First-principles data

| Formula | Space group | System | Method | Remark | Result | experiment |
|---|---|---|---|---|---|---|
| trigonal FrMnO₆At | P312 | - | PBE0 | not the ground state; doubtful | computed largest energy gap near the Fermi level 2.746 eV | - |
| Sn2Ge3Si7 | Pm | - | hybrid DFT (HSE06) | - | computed largest energy gap near the Fermi level 0.887 eV; computed HOMO-LUMO energy gap ΔEHL 0.887 eV | - |
| monoclinic Ge₂Si₅ | C2/m | substitutional Sn on the Si site (SnSi) (site 3 of 5), 1/30 substitution | GFN1-xTB (tight binding) | - | computed largest energy gap near the Fermi level 0.403 eV; computed HOMO-LUMO energy gap ΔEHL 0.403 eV | - |
| tetragonal ordered ZnS₀.₂Se₀.₈ | I-4 | - | hybrid DFT (HSE06) | - | computed largest energy gap near the Fermi level 2.592 eV; computed HOMO-LUMO energy gap ΔEHL 2.592 eV | ZnS0.2Se0.8 (P63mc): band gap = 2.84 eV (nanostructure, UV-vis absorption edge) |
| monoclinic Mg₂C₃ | C2/m | - | HISS | - | computed largest energy gap near the Fermi level 2.653 eV; computed HOMO-LUMO energy gap ΔEHL 2.653 eV | - |
| orthorhombic Ga₄Al₃P₇ | Imm2 | - | hybrid DFT (HSE06) | - | computed largest energy gap near the Fermi level 2.275 eV; computed HOMO-LUMO energy gap ΔEHL 2.275 eV | - |
| Ca3Cu2Zn2P4 | P-3m1 | - | r2SCAN+D4 | - | computed largest energy gap near the Fermi level 0.204 eV; computed HOMO-LUMO energy gap ΔEHL 0.204 eV | - |
| hexagonal ZnTe | P6₄22 | substitutional Pt on the Zn site (PtZn), 1/12 substitution | hybrid DFT (HSE06) | - | computed largest energy gap near the Fermi level 0.227 eV; computed HOMO-LUMO energy gap ΔEHL 0.227 eV | undoped ZnTe (F-43m): band gap = 2.26 eV |